DFT results

According to PBEsol, BaSrZr2O6 (Amm2, orthorhombic) has a cell volume per atom of 14 Å³ per atom. According to r²SCAN, ferroelectric lithium metatantalate (R3c, rhombohedral) (+2.4% biaxial strain in the (0001) plane) has a cell volume per atom of 11 Å³ per atom. In the lab, unstrained LiTaO3 (R3c) shows a volume of 10.56 Å³/atom (diffraction).